Computed values

With hybrid DFT (HSE06), we obtain for Ag₂BeSiS₄ (I-4, tetragonal) a theoretical E_g^dir of 3.53 eV, a D_calc of 4.12 g cm⁻³ and an E_compound − E_competing phases of 0 meV per atom. Calculations on SrYScTe₄ (P2/m, monoclinic) with HSE06+D3 yield a theoretical E_g^dir of 0.82 eV, a theoretical energy gap including spin-orbit interaction of 0.54 eV, a D_calc of 5.37 g cm⁻³ and an E_compound − E_competing phases of 63 meV per atom. With hybrid DFT (HSE06), we obtain for AgC4N3 (Ima2) a theoretical E_g^dir of 4.71 eV. With hybrid DFT (HSE06), we obtain for Rb2WO4 (C2/m) a theoretical E_g^dir of 6.31 eV and a theoretical energy gap including spin-orbit interaction of 6.17 eV. With hybrid DFT (HSE06), we obtain for CaTeO₄ (Pbcn, orthorhombic) a theoretical E_g^dir of 4.41 eV and a theoretical energy gap including spin-orbit interaction of 4.42 eV. Calculations on tetradymite-type Sb₂Te₂Se with hybrid DFT (HSE06) yield a theoretical E_g^dir of 0.77 eV and a theoretical energy gap including spin-orbit interaction of 0.48 eV. In experiments on Sb2Te2Se (R-3m), the band gap is 0.34 eV (296 K, optical transmission). With hybrid DFT (HSE06), we obtain for Ca₃Al₃N₅ (P-1, triclinic) a theoretical E_g^dir of 4.00 eV. With hybrid DFT (HSE06), we obtain for YAgTe2 (P-421m) a theoretical E_g^dir of 1.48 eV. With hybrid DFT (HSE06), we obtain for InSe₃ (P1, triclinic) a theoretical E_g^dir of 1.54 eV and a theoretical energy gap including spin-orbit interaction of 1.38 eV. With hybrid DFT (HSE06), we obtain for Bi3SbSe6 (P21/m) a theoretical E_g^dir of 1.23 eV and a theoretical energy gap including spin-orbit interaction of 0.88 eV. Calculations on ScSe₂ (C2/m, monoclinic) with hybrid DFT (HSE06) yield a theoretical E_g^dir of 2.04 eV. Calculations on Sb₂Te₂S (R-3m, rhombohedral) with hybrid DFT (HSE06) yield a theoretical E_g^dir of 0.34 eV and a theoretical energy gap including spin-orbit interaction of 0.00 eV.